monoclinic Co3Sr2O5 (C2/m, No. 12) / PBE+U / net magnetic moment 0.0 μB/atom
Pb5S2Se3 (C2/m) / DFT-PBE / calculated smallest direct gap 0.553 eV
tetragonal VNiPd (P4/nmm, No. 129) / DFT-PBEsol / density 9.015 g/cm³ / mean distance to the nearest neighbour 2.453 Å / lattice constant a 3.359 Å / lattice constant c 7.054 Å / mean distance from the V site to its 9 nearest neighbours 2.505 Å
monoclinic In2Au2SeS3 (C2, No. 5) / PBE0 / calculated band gap 2.9 eV
antiperovskite InLa3C / DFT (r2SCAN) / density of states within about 0.2 eV of the Fermi level 0.572 states/eV per atom
magnesioferrite (Fe2MgO4) / DFT (LDA) (remark: not the ground state) / net magnetic moment 1.4 μB/atom; vs measured: saturation moment per atom 0.157 μB (spinel, extrapolated to 0 K)
orthorhombic Pb2GeSiO8 (Cmm2, No. 35) / MACE-MPA-0 (machine-learned potential) / lowest optical phonon at the zone centre (negative if imaginary) 78.26 cm⁻¹
orthorhombic CoB (Pnma, No. 62) / DFT (r2SCAN) / longest distance from Co to its first shell of neighbours 2.128 Å
orthorhombic MoHfO4F2 (Pmmm, No. 47), at 2 GPa / TPSS / density of states within about 0.2 eV of the Fermi level 0.236 states/eV per atom
rhombohedral IrCo3Si4 (R3, No. 146) / LAK (remark: doubtful: it includes the strain energy of another functional's geometry) / formation energy -0.3 eV/atom
rhombohedral InF3 (R-3c, No. 167) / DFT-PBEsol (remark: doubtful: two programs disagree under PBEsol) / hole mass (harmonic mean over directions) 2.804 m_e
trigonal GaBN2 (P3m1, No. 156) / MS2 / formation energy -0.4 eV/atom
antiperovskite GaCr3N / DFT (r2SCAN) / formation energy -0.1 eV/atom
NaCl-type LaP / PET-MAD-S 1.6 (machine-learned potential) / volume 27 Å³/atom; vs measured: volume 27.34 Å³/atom (diffraction)
trigonal Pb2Si3C5 (P3m1, No. 156), keeping the Sn2Si3C5 lattice / DFT-PBE / mean distance to the nearest neighbour 1.950 Å / mean distance from the Pb site to its 4 nearest neighbours 2.154 Å
SnPb5Si2 (P3m1) / PET-OMat-S (machine-learned potential) / shear modulus (Hill average) 10.07 GPa / Young's modulus (Hill average) 27.41 GPa / elastic constant C11 43.77 GPa / elastic constant C12 25.78 GPa / elastic constant C13 26.43 GPa / elastic constant C33 53.04 GPa
V2CrCo3Ga2 (Pn-3m) / DFT-PBE / volume 12 Å³/atom
Ba2SbI (P4/mmm), +0.8% biaxial strain in the (001) plane / PET-OMAD-S (machine-learned potential) (remark: without LO-TO splitting) / highest zone-center phonon frequency 111 cm-1
monoclinic GeSi2N4 (Pm, No. 6), under biaxial strain of -1.5% in the (100) plane / MACE-MPA-0 (machine-learned potential) / volume 11 Å³/atom
tetragonal ZrAl2CaO6 (P4/mmm, No. 123) / SevenNet-0 (machine-learned potential) / bulk modulus 200 GPa
SiC3 (Pmm2) / PBE+D3(BJ) / lattice constant a 2.804 Å / lattice constant b 6.432 Å / lattice constant c 5.144 Å / density 2.296 g/cm³ / mean distance to the nearest neighbour 1.548 Å / shortest distance from C to its first shell of neighbours 1.348 Å
rutile TiO2 (P42/mnm, No. 136) / DFT (LDA) (remark: without LO-TO splitting) / highest zone-center phonon frequency 816 cm-1; vs measured: highest zone-centre phonon 826 cm⁻¹ (rutile, Raman-active B2g mode)
rock-salt GeSe (Fm-3m, No. 225), at 2 GPa / DFT (r2SCAN) / volume 21 Å³/atom; vs measured: GeSe (Pnma) at ambient pressure: volume 22.57 Å³/atom (diffraction)
NaY2FeO6 (R-3), +3% uniaxial strain along [0001], other dimensions held / DFT (r2SCAN) / net magnetic moment 0.3 μB/atom